Mg2 O1 Sc6 in Fm-3m by mBEEF => atomic volume 21 Å³ per atom
iron rhodium in Pmma by GGA-PBEsol (remark: not the ground state) => atomic volume 12 Å³ per atom [observed: FeRh (Pm-3m): volume = 13.41 Å³/atom (diffraction)]
Mg2 S4 Te1 Zn3 in R3m by SevenNet-0 (machine-learned potential) => atomic volume 23 Å³ per atom
Ag3 N1 O3 Se1 in R3c by AM05 => atomic volume 15 Å³ per atom